Calculations on Al2CuGeO5 (No. 156) with rev-vdW-DF2 yield a formation energy per atom of -1.93 eV/atom.
With DFT (PBEsol), we obtain for D022 VPt3 (No. 139) (biaxially strained by +2.4% in the (001) plane, cell otherwise fixed) a net magnetic moment μ of 0.12 Bohr magnetons per atom. Experimentally, unstrained VPt3 (I4/mmm) has a saturation moment per atom of 0.025 μB (4.2 K, high-field magnetization to 150 kOe).
Calculations on Pd2CuSn (No. 51) with DFT (PBEsol) yield a formation energy per atom of -0.37 eV/atom.
With HSEsol, we obtain for Cd5S2Se2Te (No. 1) (Cm ordering, 47% unlike pairs) (remark: doubtful: it includes the strain energy of another functional's geometry) an energy relative to the C2/m ordering of 0.430 meV per atom.
Calculations on MgTiZn (No. 129) with r2SCAN+rVV10 yield a D(E) averaged from about 0.2 eV below to about 0.2 eV above EF of 0.601 states/eV per atom.
With r2SCAN meta-GGA, we obtain for In2Sc3AlN6 (No. 6) a ρ_calc of 5.787 g/cm3, an average nearest-neighbor distance of 2.205 Å, an a-axis lattice constant of 5.524 Å, a unit-cell parameter b of 3.187 Å, a c lattice constant of 7.752 Å and a conventional unit-cell parameter β of 90.09 degrees.
Calculations on SrCrS2 (P4/nmm) with DFT (PBEsol) yield a ρ_calc of 3.930 g/cm3, an average nearest-neighbor distance of 2.481 Å, an a-axis lattice constant of 4.441 Å, a c lattice constant of 8.731 Å and an average distance from the Sr site to its 14 nearest neighbors of 3.424 Å.
With BLYP+D3, we obtain for GeGaSbSe (No. 156) (remark: doubtful: it relaxed to a cell whose proportions differ from the given one's by over 8%) an electron effective mass m* of 0.19 m_0.
Calculations on Zr2CrMnCo2 (No. 63) (-1.5% biaxial strain parallel to (100)) with HSE06 hybrid DFT (remark: doubtful: it relaxed to a cell whose proportions differ from the given one's by over 8%) yield a net magnetic moment μ of 1.40 Bohr magnetons per atom.
Calculations on Sr2In2O2S3 (No. 12) with r2SCAN meta-GGA yield a ρ_calc of 4.645 g/cm3, an average nearest-neighbor distance of 2.346 Å, an a-axis lattice constant of 12.64 Å, a unit-cell parameter b of 3.902 Å, a c lattice constant of 9.425 Å and a conventional unit-cell parameter β of 124.9 degrees.
Calculations on AlBN2 (No. 25) (4 GPa) with rev-vdW-DF2 yield a cell volume per atom of 9.9 A^3/atom.
Calculations on Cd2PtSn (No. 36) with MVS yield a D(E) averaged from about 0.2 eV below to about 0.2 eV above EF of 0.327 states/eV per atom.
Calculations on ScBiSb2S3Te3 (No. 6) with mTASK yield a median ħω of optical transitions of 3.335 eV.
Calculations on ZrNi6Zn (No. 187) (lattice parameters set to TiNi6Zn values) with HISS yield a D(E) averaged from about 0.2 eV below to about 0.2 eV above EF of 0.268 states/eV per atom.
With optB88-vdW, we obtain for Sc2SiSe (No. 166) (lattice parameters set to Sc2SiS values) a D(E) averaged from about 0.2 eV below to about 0.2 eV above EF of 0.251 states/eV per atom and an average vF of 4.966 10⁵ m/s.
With r2SCAN meta-GGA, we obtain for In2B2As3Sb (No. 42) (0.5 GPa) a D(E) averaged from about 0.2 eV below to about 0.2 eV above EF of 0.042 states/eV per atom.
With optPBE-vdW, we obtain for Sc3In (No. 221) a D(E) averaged from about 0.2 eV below to about 0.2 eV above EF of 1.915 states/eV per atom, an average vF of 1.696 10⁵ m/s, a G_VRH of 32.06 GPa, a Young's modulus (Voigt–Reuss–Hill average) of 82.02 GPa, an elastic stiffness c11 of 94.51 GPa and an elastic stiffness c12 of 45.56 GPa.
With DFT-LDA, we obtain for gold monosulfide (No. 194) a cell volume per atom of 18.1 A^3/atom.
Calculations on HfAlS2 (No. 166) (lattice parameters set to HfInS2 values) with r2SCAN meta-GGA yield a ν (Hill average) of 0.050, an isotropic aggregate VP of 2.876 km/s, a polycrystalline transverse sound velocity of 1.979 km/s and a Debye characteristic temperature from elastic data of 220.8 K.
Calculations on hexagonal vanadium disilicide (-1% uniaxial strain parallel to [0001]) with TPSS yield a D(E) averaged from about 0.2 eV below to about 0.2 eV above EF of 0.554 states/eV per atom.
With PET-OMat-S (machine-learned potential), we obtain for HfMn2As2 (No. 139) a cell volume per atom of 15.0 A^3/atom.
With DFT (PBEsol), we obtain for Cr3NiAl4 (No. 123) a D(E) averaged from about 0.2 eV below to about 0.2 eV above EF of 0.598 states/eV per atom, a spin polarization near EF of -22.03 % and a maximum local spin moment of 2.448 Bohr magnetons.
With HSE06+D3, we obtain for C10H10O4Te2 (No. 2) (1 GPa) a calculated min. direct gap of 3.628 eV and a reciprocal of the direction-averaged inverse hole effective mass of 1.075 m_0.
With r2SCAN meta-GGA, we obtain for Ni2AgIn2 (P3m1) an elastic stiffness c33 of 200.3 GPa, an elastic stiffness c44 of 30.61 GPa, a ν (Hill average) of 0.354, an isotropic aggregate VP of 4.228 km/s, a polycrystalline transverse sound velocity of 2.008 km/s and a Debye characteristic temperature from elastic data of 261.9 K.
With PET-OMAD-S (machine-learned potential), we obtain for PbZnSe2 (I-42d) a lowest optical phonon frequency at Γ (imaginary shown as negative) of 41.34 1/cm.
With SevenNet-l3i5 (machine-learned potential), we obtain for Ba3CaHf2Se8 (No. 164) (remark: without LO-TO splitting) a top zone-centre optical mode of 287 1/cm.
With HSEsol, we obtain for NaSbSe2 (R-3m) a calculated band-gap energy of 1.09 eV. Experimentally, NaSbSe2 (Fm-3m) has a band gap of 1.3 eV (298 K, approximate).
With PET-OMat-S (machine-learned potential), we obtain for AgNiCuAl (No. 47) (remark: without LO-TO splitting) a top zone-centre optical mode of 272 1/cm.
With PBEsol+DMFT, we obtain for Ti2VS4Te2 (No. 156) a calculated band-gap energy of 0.00 eV.
With r2SCAN-L, we obtain for Ta2Re4Mo (No. 12) a formation energy per atom of -0.12 eV/atom.
Calculations on SrNiRuGe2 (No. 119) (+0.8% biaxial strain parallel to (100)) with r2SCAN meta-GGA yield a cell volume per atom of 18.8 A^3/atom.
With r2SCAN meta-GGA, we obtain for Mo5Co (No. 65) (remark: doubtful: it includes the strain energy of another functional's geometry) a formation energy per atom of 0.12 eV/atom.